Simulation summary

Task: estimate the PBEsol result for GeSi3O8 (C2/m).
Answer: cell volume per atom 8.3 A^3/atom

Measurements on CdTe (F-43m) find a density of 5.854 g/cm³ (single crystal, 293 K).
Task: estimate the PBEsol result for tetragonal cadmium telluride (I-4m2, tetragonal).
Answer: mass density 7.478 g cm⁻³, unit-cell parameter a 5.652 Å, cell length c 3.337 Å and Cd-site bond length averaged over the 6 nearest neighbours 3.077 Å

Task: estimate the r²SCANh result for monoclinic SnZrGe2Si2N8 (Pm, monoclinic) (ε_biax = +3% in the (010) plane).
Answer: theoretical band-gap energy 2.44 eV

Q: What does PBE+U give for monoclinic Cs2Rb4Fe2O5 (C2/m, monoclinic)?
A: The cell volume per atom is 24.4 A^3/atom.

In experiments on InTe (I4/mcm), the band gap is 0.22 eV (polycrystal, optical absorption).
Task: estimate the PBE+D3(BJ) result for rhombohedral indium monotelluride (R3m, rhombohedral).
Answer: theoretical band-gap energy 0.23 eV

Q: What does PBE give for tetragonal CaCuSe2 (P4/mmm, tetragonal) (remark: without LO-TO splitting)?
A: The top zone-centre optical mode is 229 cm^-1.

Task: estimate the PBEsol result for Ta2Nb3MoC6 (P3m1) (-1% biaxial strain in the (11-20) plane).
Answer: DOS near E_F (about ±0.4 eV) 0.367 states/eV per atom, strain energy 4.865 meV per atom and average in-plane stress (σ_xx + σ_yy)/2 (tensile > 0) -7.293 GPa

Task: estimate the PBEsol result for LiSbO3 (R-3).
Answer: lowest q = 0 optical phonon frequency ν_opt (minus sign if imaginary) 140.8 cm^-1, average high-frequency dielectric constant 3.610, directionally averaged long-wavelength refractive index 1.900 and birefringence n_∥ − n_⊥ relative to the optic axis -0.199

Task: estimate the PET-MAD-S 1.6 (machine-learned potential) result for rhombohedral Pb2SeTe (R-3m, rhombohedral) (ε_biax = +1% in the (0001) plane).
Answer: cell volume per atom 32.6 A^3/atom

Q: What does PBEsol give for KY2CuS4 (Cmcm) (+1% biaxial strain in the (001) plane)?
A: The m_e* is 0.73 mₑ.

Q: What does PW91 give for Ag3Cu3Sn2 (Pmm2) (at 5 GPa)?
A: The DOS near E_F (about ±0.2 eV) is 0.263 states/eV per atom.

Task: estimate the PBE result for tetragonal GeAl2HfO6 (P4/mmm, tetragonal).
Answer: mass density 6.704 g cm⁻³, average nearest-neighbour interatomic distance 1.980 Å, unit-cell parameter a 3.656 Å, cell length c 7.432 Å and Ge-site bond length averaged over the 12 nearest neighbours 2.718 Å

Q: What does r2SCAN give for trigonal Cd3SSeTe (P3m1, trigonal) ((0001) biaxial strain, ε_∥ = +3%, ε_⊥ = 0) (remark: without LO-TO splitting)?
A: The top zone-centre optical mode is 253 cm^-1.

Task: estimate the PBEsol result for monoclinic HfWO5 (C2, monoclinic) (ε_biax = +1.2% in the (100) plane) (remark: doubtful).
Answer: hole effective mass (harmonic mean over directions) 3.014 mₑ

Experimentally, unstrained InGaO3 (β-Ga2O3 type, C2/m) has a band gap of 3.3 eV (approximate).
Q: What does HSE06@PBE give for rhombohedral InGaO3 (R-3, rhombohedral) (ε_biax = +1% in the (0001) plane)?
A: The theoretical band-gap energy is 3.14 eV.

Task: estimate the HSE06@PBE result for tetragonal Ba2HfPbO6 (P4/mmm, tetragonal).
Answer: theoretical band-gap energy 1.99 eV